marcasite FeS2 (Pnnm), +3% biaxial strain in the (001) plane by r²SCAN → atomic volume 14.2 Å^3/atom [expt.: unstrained FeS2 (Pnnm): volume 13.61 Å³/atom (diffraction)]
CdMgSTe (R3m, No. 160) by LDA → harmonic mean of the directional hole effective masses 0.214 m0
PtAl2 (Fm-3m, No. 225), with the lattice vectors of PtIn2 by PBE (remark: without LO-TO splitting) → highest optical phonon frequency at Γ 150 cm-1
K2ZrWO6 (P4/mmm, No. 123), biaxial ε∥ = -0.8%, (100) plane by PET-MAD-S 1.6 (machine-learned potential) → strain energy per atom 1.949 meV atom⁻¹, mean in-plane stress (negative in compression) -2.986 GPa
trigonal BaSi2 (P-3m1, No. 164) by WC (remark: doubtful) → mean Fermi speed 5.730 10⁵ m/s
Mg3Eu4Ga2Sn3 (P63/mmc) by PBE+U → E_f -0.34 eV/atom
KLaZr2O6 (Pmm2, No. 25), pressurized to 6 GPa by HSE06@PBE → theoretical electronic band gap 5.15 eV
SnO2 (C2, No. 5) by LDA → theoretical electronic band gap 2.06 eV [expt.: SnO2 (P42/mnm): band gap 3.6 eV (n-type)]
GaSe, two-dimensional (2D) nanosheet, +1% uniaxial strain along the shortest lattice vector by PBEsol → CBM depth below vacuum 3.85 eV
HfZrSe4 (P21/m, No. 11), -3% strain applied along the [100] axis by HSE06@PBE → theoretical smallest valence-to-conduction band gap at the same k-point 1.615 eV
PtCu4 (Immm, No. 71), biaxial ε∥ = +0.8%, (001) plane by PBEsol → near-Fermi-level density of states (DOS, window half-width ≈ 0.2 eV) 0.363 states/eV per atom, strain energy per atom 1.277 meV atom⁻¹, mean in-plane stress (negative in compression) 2.063 GPa
MgZn2S3 (P3m1, No. 156) by rSCAN → harmonic mean of the directional hole effective masses 0.488 m0
Ba2ZrTiO6 (Pmm2, No. 25), +0.75% strain applied along the [001] axis by r²SCAN → atomic volume 14.1 Å^3/atom
In5PAs4 (I-4, No. 82), -3% strain along the [100] axis, no transverse cell relaxation by LDA → mean distance to the closest neighbouring atom 2.541 Å, shortest P–neighbor distance in the first coordination shell 2.503 Å, longest P–neighbour distance in the first coordination sphere 2.509 Å
NiAgAl3 (P3m1, No. 156), biaxial ε∥ = +2.4%, (0001) plane by PET-OMAD-S (machine-learned potential) → atomic volume 15.9 Å^3/atom
Pb3GeSn2 (Imm2, No. 44), sheared by +4.5% between the [100] and [010] axes by PBE → near-Fermi-level density of states (DOS, window half-width ≈ 0.2 eV) 0.257 states/eV per atom, strain energy per atom 2.158 meV atom⁻¹, σ_shear 0.398 GPa
Ti3Co3GeSi2 (P-62m), +1.6% biaxial strain in the (0001) plane, other dimensions held by PBE → theoretical electronic band gap 0.00 eV
fluorite-type NiSi2 by vdW-DF-C09 → E_f -0.37 eV/atom [expt.: formation enthalpy -86.5 kJ/mol (298 K)]
CuI (P3m1, No. 156), (0001) biaxial strain, ε∥ = +2%, ε⊥ = 0 by r2SCAN+D3(BJ) → harmonic mean of the directional hole effective masses 0.761 m0, strain energy per atom 4.604 meV atom⁻¹, mean in-plane stress (negative in compression) 1.532 GPa [expt.: unstrained CuI (γ, F-43m): hole mass 1.4 m_e]
HfTiSe4 (P21/c), at 6 GPa by PBEsol → near-Fermi-level density of states (DOS, window half-width ≈ 0.4 eV) 0.262 states/eV per atom, enthalpy difference with respect to the R-3m structure -97.48 meV atom⁻¹
RuNiGeSi (Pmn21, No. 31), -3% strain applied along the [100] axis by r²SCAN → atomic volume 13.2 Å^3/atom
TlSbO3 (R-3), on the lattice of KSbO3 by r²SCAN → CBM effective mass 0.93 m0
Zn4S2SeTe (P3m1, No. 156), ordered, space group P3m1, 30% unlike pairs by PET-MAD-S 1.6+D3(BJ) (machine-learned potential) → E_f -0.83 eV/atom
Y2Sc5GaN8 (P4/mmm), -1% biaxial strain in the (001) plane by PBEsol → lowest optical phonon frequency at Γ (imaginary shown as negative) -121.4 cm-1
GeSSe, two-dimensional (2D) nanosheet, +1.5% in-plane biaxial strain by PBEsol → strain energy per atom 4.563 meV atom⁻¹, mean in-plane stress (σxx + σyy)/2 (negative in compression) 1.555 N/m
YAlO3 (R-3c), -0.5% biaxial strain in the (0001) plane by MACE-MPA-0 (machine-learned potential) → strain energy per atom 0.772 meV atom⁻¹, mean in-plane stress (negative in compression) -2.386 GPa
In3AlGaAs5 (Cm, No. 8), +1% strain along the [010] axis, no transverse cell relaxation by PET-MAD-S 1.6 (machine-learned potential) → strain energy per atom 0.858 meV atom⁻¹, uniaxial stress (+ tensile, − compressive) 1.032 GPa
Fe8Co7Pt (P4/mmm) by SevenNet-l3i5 (machine-learned potential) (remark: without LO-TO splitting) → highest optical phonon frequency at Γ 364 cm-1
SnGe3 (P-3m1), +3% biaxial strain in the (0001) plane by PET-OMAD-S (machine-learned potential) → atomic volume 26.8 Å^3/atom
HfZrO4 (I41/a, No. 88), biaxial ε∥ = +4.5%, (001) plane by PBEsol (remark: without LO-TO splitting) → highest optical phonon frequency at Γ 640 cm-1
ScAlO3 (R3m), -2% uniaxial strain along [11-20] by PBEsol → a-axis length 3.207 Å, c lattice constant 17.57 Å, theoretical density 3.871 g/cm³, mean distance to the closest neighbouring atom 1.906 Å, shortest Al–neighbor distance in the first coordination shell 1.838 Å, longest Al–neighbour distance in the first coordination sphere 1.910 Å [expt.: unstrained ScAlO3 (perovskite, Pnma): density 4.28 g/cm³]
MnCo3PbGe3 (R3) by PBEsol → theoretical electronic band gap 0.00 eV